Calculated properties

According to DFT (PBEsol), TiCu (No. 187) (at 10 GPa) has an a of 2.578 angstrom, a unit cell dimension c of 4.454 angstrom, a ρ of 7.216 g/cm³, a mean nearest-neighbour (NN) spacing of 2.578 angstrom, a smallest first-neighbour distance of copper of 2.578 angstrom and a largest Cu–ligand distance in the first coordination shell of 2.679 angstrom. Measurements on TiCu (amorphous) at ambient pressure find a density of 6.25 g/cm³.
According to LAK, ZrVN<sub>2</sub> (No. 123) (remark: not the ground state) has a magnetization M of 0.55 Bohr magnetons per atom.
At the DFT (PBEsol) level, Pb<sub>4</sub>SSe<sub>3</sub> (No. 123) (-3% uniaxial strain along [001]) shows an a of 4.286 angstrom, a unit cell dimension c of 11.78 angstrom, a ρ of 8.428 g/cm³, a mean nearest-neighbour (NN) spacing of 2.927 angstrom, a smallest first-neighbour distance of lead of 2.885 angstrom and a largest Pb–ligand distance in the first coordination shell of 3.031 angstrom.
At the rSCAN level, SiGe (No. 156) (+0.75% shear strain between [1-100] and [0001]) (remark: doubtful) shows an electron band mass of 0.24 mₑ.
According to PBE+D3(BJ), Janus SnSSe (P3m1) has a ΔE<sub>f</sub> of -0.44 eV/atom.
At the rVV10 level, zinc-blende silicon carbide shows a ΔE (vs. P3m1 phase) of -785.5 meV/atom.
According to rigid-ion Morse (force field), Ba2ZrSnO6 (P4/mmm) has a bulk modulus B of 166 GPa.
According to GFN1-xTB (tight binding), hexagonal-diamond germanium (No. 194) has a cell volume per atom of 24.4 Å3/atom. Experimentally, Ge (Fd-3m) has a volume of 22.63 Å³/atom (diffraction).
At the DFT (PBEsol) level, GaAlP2 (P3m1) (on the lattice of GaAlAs2) shows a lowest zone-centre optic mode frequency (negative when imaginary) of 99.22 cm-1.
According to DFT (PBE), A-lanthanum oxide has a theoretical minimum direct band gap of 3.975 eV. In the lab, La2O3 (C-form, Ia-3) shows an optical gap of 5.6 eV (film, onset of strong absorption, UV absorption edge).
According to DFT (LDA), ScGe<sub>2</sub>SbSe<sub>5</sub> (No. 156) has a directionally averaged hole effective mass (harmonic mean) of 0.937 mₑ.
According to HSE06@PBE, rock-salt strontium sulfide (No. 225) (at 6 GPa) has a theoretical VBM–CBM gap of 3.35 eV. Measurements on SrS (Fm-3m) at ambient pressure find a band gap of 4.1 eV.
According to DFT (LDA), AgCuBr<sub>2</sub> (No. 156) has a directionally averaged hole effective mass (harmonic mean) of 0.329 mₑ, a shear modulus (VRH average) of 7.52 GPa, a polycrystalline Young's modulus (Hill) of 21.51 GPa, a C<sub>11</sub> of 56.29 GPa and a C<sub>12</sub> of 42.53 GPa.
According to PBE0@PBE, SrHfO3 (P4/mbm) (-3% biaxial strain in the (110) plane) has a theoretical minimum direct band gap of 6.213 eV. As measured, SrHfO3 (Pnma) has a band gap of 6.1 eV (film, spectroscopic ellipsometry).
At the rVV10 level, InAl<sub>5</sub>N<sub>5</sub>Sb (No. 156) shows a ΔE<sub>f</sub> of -0.91 eV/atom.
According to PBE+D3, K<sub>2</sub>PbSnBr<sub>6</sub> (No. 123) has a theoretical VBM–CBM gap of 0.88 eV.
At the PW91 level, scheelite-type yttrium chromate(V) (-1% biaxial strain in the (001) plane) shows a theoretical VBM–CBM gap of 0.00 eV.
At the GW (G0W0@PBE) level, tungsten ditelluride (WTe<sub>2</sub>) (No. 160) shows a theoretical VBM–CBM gap of 1.14 eV. Measurements on WTe2 (Pmn21) find a band gap of 0.07 eV (nanostructure, 1 layer, micro-focus laser ARPES at 30-40 K).
At the DFT (PBEsol) level, TaNb<sub>3</sub>C<sub>4</sub> (No. 25) (+2.4% biaxial strain in the (100) plane) shows an a of 3.077 angstrom, a b of 10.93 angstrom, a unit cell dimension c of 5.536 angstrom, a ρ of 9.055 g/cm³, a mean nearest-neighbour (NN) spacing of 2.228 angstrom and a smallest first-neighbour distance of niobium of 2.196 angstrom.
According to WC, Ta<sub>5</sub>MoC<sub>6</sub> (No. 65) has an electronic density of states near the Fermi level (within about 0.4 eV) of 0.358 states/eV per atom.
According to DFT (PBEsol), LaAu (Cmcm) has a cell volume per atom of 26.6 Å3/atom.
According to DFT (PBEsol), EuGeN<sub>2</sub> (No. 156) (-2% biaxial strain in the (0001) plane) has an a of 3.403 angstrom, a unit cell dimension c of 6.003 angstrom, a ρ of 6.965 g/cm³, a mean nearest-neighbour (NN) spacing of 1.978 angstrom, a smallest first-neighbour distance of europium of 2.250 angstrom and a largest Eu–ligand distance in the first coordination shell of 2.512 angstrom.
According to LDA+U, sarcopside-type Ni<sub>3</sub>P<sub>2</sub>O<sub>8</sub> (at 9 GPa) has a magnetization M of 0.46 Bohr magnetons per atom.
At the vdW-DF-cx level, Fe<sub>2</sub>Mn<sub>2</sub>Ni (No. 107) (remark: not the ground state; doubtful: it includes the strain energy of another functional's geometry) shows a ΔE<sub>f</sub> of 0.10 eV/atom.